Computed values

## strontium zinc ruthenium oxide (SrZnRuO4) (I4mm, tetragonal)
revPBE results
cell volume per atom: 13.3 Å^3/atom

## InBAsSb (Pmm2, orthorhombic)
MACE-MPA-0 (machine-learned potential) results
cell volume per atom: 22.8 Å^3/atom

## BaSrTi2O6 (P4/mmm), at 12 GPa
PET-MAD-S 1.6 (machine-learned potential) results
cell volume per atom: 11.6 Å^3/atom

## Rb4KNaAu2O2 (P4/mmm, tetragonal), -1.5% (001) biaxial strain
PBEsol+D3 results
cell volume per atom: 27.5 Å^3/atom

## WReS2Se2 (P-6m2, hexagonal), under 6 GPa
optB88-vdW results
cell volume per atom: 18.1 Å^3/atom

## magnetite (iron(II,III) oxide) (Fd-3m, cubic)
GGA-PBE results
remark: not the ground state
cell volume per atom: 11.0 Å^3/atom
lab value: volume 10.53 Å³/atom (10 K, diffraction)

## iron monoaluminide (FeAl) (Pm-3m, cubic)
DFT-LDA results
cell volume per atom: 11.1 Å^3/atom
lab value: volume 12.32 Å³/atom (diffraction)

## lead telluride (PbTe) (P63/mmc, hexagonal)
MACE-MPA-0 (machine-learned potential) results
cell volume per atom: 44.5 Å^3/atom
lab value: PbTe (Fm-3m): volume 33.73 Å³/atom (diffraction)